DFT results

When Cd₃ZnSe₄ (R3m, no. 160) (pressurized to 3 GPa) is calculated with HSE06 hybrid DFT, the lattice constant a is 4.184 Å, the lattice constant c is 41.36 Å, the density is 5.709 g/cm³, the mean distance to the nearest neighbour is 2.544 Å, the shortest distance from Se to its first shell of neighbours is 2.429 Å and the longest distance from Se to its first shell of neighbours is 2.612 Å. We ran r2SCAN meta-GGA on AlB2N3 (Imm2) (at 20 GPa) and found that its lattice constant a is 2.665 Å, its lattice constant b is 8.030 Å, its lattice constant c is 3.842 Å, its density is 3.660 g/cm³, its mean distance to the nearest neighbour is 1.588 Å and its shortest distance from B to its first shell of neighbours is 1.544 Å. We ran r2SCAN meta-GGA on ZnMg3S3Se (R3m) (+0.5% biaxial strain in the (11-20) plane) and found that its lattice constant a is 4.009 Å, its lattice constant c is 39.58 Å, its density is 2.847 g/cm³, its mean distance to the nearest neighbour is 2.427 Å, its shortest distance from Se to its first shell of neighbours is 2.518 Å and its longest distance from Se to its first shell of neighbours is 2.576 Å. Experiment gives Sr2GeSe4 (Ama2) a = 10.284, b = 10.543, c = 7.411 Å (X-ray diffraction, on the paper's own axes). Experiment gives unstrained Sr2GeSe4 (orthorhombic, Ama2) a density of 4.66 g/cm³ (calculated from lattice parameters). We ran r2SCAN meta-GGA on gamma-Sr₂GeSe₄ (-1.5% (001) biaxial strain) and found that its lattice constant a is 10.21 Å, its lattice constant b is 10.50 Å, its lattice constant c is 7.538 Å, its density is 4.633 g/cm³, its mean distance to the nearest neighbour is 2.553 Å and its shortest distance from Se to its first shell of neighbours is 2.361 Å. Measurements on Ba2In2O5 (Ima2) find a = 16.754, b = 6.105, c = 5.973 Å (diffraction, on the paper's own axes). When Ba₂In₂O₅ (Ima2, no. 46) (+2% (001) biaxial strain) is calculated with r2SCAN meta-GGA, the lattice constant a is 17.04 Å, the lattice constant b is 6.258 Å, the lattice constant c is 5.887 Å, the density is 6.181 g/cm³, the mean distance to the nearest neighbour is 2.230 Å and the shortest distance from In to its first shell of neighbours is 2.063 Å. When MgSiAs2 (I-42d) is measured, a = 5.908, c = 10.6 Å. We ran r2SCAN meta-GGA on chalcopyrite MgSiAs₂ and found that its lattice constant a is 5.917 Å, its lattice constant c is 10.69 Å, its density is 3.590 g/cm³, its mean distance to the nearest neighbour is 2.424 Å, its shortest distance from As to its first shell of neighbours is 2.359 Å and its longest distance from As to its first shell of neighbours is 2.617 Å. We ran HSE06 hybrid DFT on Ac₂YTl₃Te₆ (C2/m, no. 12) and found that its lattice constant a is 8.128 Å, its lattice constant b is 14.06 Å, its lattice constant c is 8.585 Å, its density is 6.857 g/cm³, its mean distance to the nearest neighbour is 3.248 Å and its β of the conventional cell is 108.4 °. We ran r2SCAN meta-GGA on AlBNP (P3m1, no. 156) (-1% [11̄00] uniaxial strain) and found that its lattice constant a is 3.135 Å, its lattice constant c is 5.311 Å, its density is 3.022 g/cm³, its mean distance to the nearest neighbour is 1.767 Å, its shortest distance from N to its first shell of neighbours is 1.607 Å and its longest distance from N to its first shell of neighbours is 1.607 Å. When Zr2CoNi (P21/m) (at 12 GPa) is calculated with r2SCAN meta-GGA, the lattice constant a is 5.099 Å, the lattice constant b is 3.969 Å, the lattice constant c is 6.287 Å, the density is 8.222 g/cm³, the mean distance to the nearest neighbour is 2.573 Å and the shortest distance from Zr to its first shell of neighbours is 2.560 Å. We ran r²SCAN+rVV10 on ZrW2S5Se (Cm) (at 3 GPa) and found that its lattice constant a is 13.07 Å, its lattice constant b is 3.308 Å, its lattice constant c is 8.341 Å, its density is 6.772 g/cm³, its mean distance to the nearest neighbour is 2.444 Å and its shortest distance from Zr to its first shell of neighbours is 2.452 Å. We ran r2SCAN meta-GGA on WPtCd (P4/nmm) (+1.5% biaxial strain in the (001) plane) and found that its lattice constant a is 2.842 Å, its lattice constant c is 12.75 Å, its density is 15.84 g/cm³, its mean distance to the nearest neighbour is 2.768 Å, its shortest distance from Cd to its first shell of neighbours is 2.842 Å and its longest distance from Cd to its first shell of neighbours is 3.260 Å. When Pb2CdSTe2 (P-3m1) is calculated with r2SCAN meta-GGA, the lattice constant a is 4.390 Å, the lattice constant c is 10.68 Å, the density is 7.588 g/cm³ and the mean distance to the nearest neighbour is 3.027 Å. When SbAs₃O₄F₄ (P1, no. 1) is calculated with rVV10, the lattice constant a is 5.950 Å, the lattice constant b is 6.140 Å, the lattice constant c is 6.467 Å, the density is 4.002 g/cm³ and the mean distance to the nearest neighbour is 1.853 Å. When Ti₃MnFe₂ (P4/mmm, no. 123) (pressurized to 8 GPa) is calculated with r2SCAN meta-GGA, the lattice constant a is 2.910 Å, the lattice constant c is 8.774 Å, the density is 6.932 g/cm³, the mean distance to the nearest neighbour is 2.521 Å, the shortest distance from Mn to its first shell of neighbours is 2.532 Å and the longest distance from Mn to its first shell of neighbours is 2.532 Å. When MgCd₃SeTe₃ (P3m1, no. 156) (-0.75% [112̄0] uniaxial strain) is calculated with HSE06 hybrid DFT, the lattice constant a is 4.553 Å, the lattice constant c is 14.89 Å, the density is 5.142 g/cm³, the mean distance to the nearest neighbour is 2.756 Å, the shortest distance from Cd to its first shell of neighbours is 2.664 Å and the longest distance from Cd to its first shell of neighbours is 2.847 Å. We ran r2SCAN meta-GGA on Zn₄S₃Se (Pmm2, no. 25) and found that its lattice constant a is 3.860 Å, its lattice constant b is 7.724 Å, its lattice constant c is 5.452 Å, its density is 4.461 g/cm³ and its mean distance to the nearest neighbour is 2.347 Å. Experimentally, C5H3ClN2O2 (P1) has a = 3.76, b = 5.864, c = 7.019 Å (single crystal, 100 K, single-crystal X-ray diffraction, on the paper's own axes). When C5H3ClN2O2 (P1) (at 4 GPa) is calculated with r²SCAN+D3(BJ), the lattice constant a is 3.406 Å, the lattice constant b is 5.564 Å, the lattice constant c is 6.739 Å, the density is 2.123 g/cm³, the mean distance to the nearest neighbour is 1.223 Å and the shortest distance from H to its first shell of neighbours is 1.077 Å. When BaInAl₃ (F222, no. 22) is calculated with r2SCAN meta-GGA, the lattice constant a is 6.622 Å, the lattice constant b is 6.649 Å, the lattice constant c is 11.43 Å, the density is 4.397 g/cm³, the mean distance to the nearest neighbour is 2.897 Å and the mean distance from In to its 4 nearest neighbours is 2.799 Å. When Ca₂BiI (R3̄m, no. 166) is calculated with r2SCAN meta-GGA, the lattice constant a is 4.689 Å, the lattice constant c is 22.70 Å, the density is 4.796 g/cm³ and the mean distance to the nearest neighbour is 3.224 Å. When SnSiGe₂ (R3m, no. 160) (pressurized to 0.5 GPa) is calculated with r2SCAN meta-GGA, the lattice constant a is 4.112 Å, the lattice constant c is 20.24 Å, the density is 4.909 g/cm³, the mean distance to the nearest neighbour is 2.455 Å, the shortest distance from Sn to its first shell of neighbours is 2.571 Å and the longest distance from Sn to its first shell of neighbours is 2.646 Å. We ran r2SCAN meta-GGA on TiRh₅ (Cmmm, no. 65) (+2% [001] uniaxial strain) and found that its lattice constant a is 3.775 Å, its lattice constant b is 11.43 Å, its lattice constant c is 3.890 Å, its density is 11.12 g/cm³, its mean distance to the nearest neighbour is 2.665 Å and its shortest distance from Ti to its first shell of neighbours is 2.656 Å. We ran HSE06 hybrid DFT on Mg₂Cd₃Se₅ (R3̄m, no. 166) and found that its lattice constant a is 3.964 Å, its lattice constant c is 48.54 Å, its density is 5.890 g/cm³, its mean distance to the nearest neighbour is 2.787 Å, its shortest distance from Se to its first shell of neighbours is 2.759 Å and its longest distance from Se to its first shell of neighbours is 2.835 Å. We ran r2SCAN meta-GGA on CsHS (P2₁/m, no. 11) and found that its lattice constant a is 4.887 Å, its lattice constant b is 5.385 Å, its lattice constant c is 7.266 Å, its density is 2.950 g/cm³, its mean distance to the nearest neighbour is 1.971 Å and its β of the conventional cell is 102.2 °. We ran r2SCAN meta-GGA on LaNiSiN (P4/nmm, no. 129) and found that its lattice constant a is 3.827 Å, its lattice constant c is 8.327 Å, its density is 6.527 g/cm³ and its mean distance to the nearest neighbour is 2.079 Å.